Benchmark for HgO (Imm2)

### Volume
| source | value | notes |
|---|---|---|
| PBE+D4 | 17.71 Å³/atom | calculated |
| experiment | 16.13 Å³/atom | diffraction |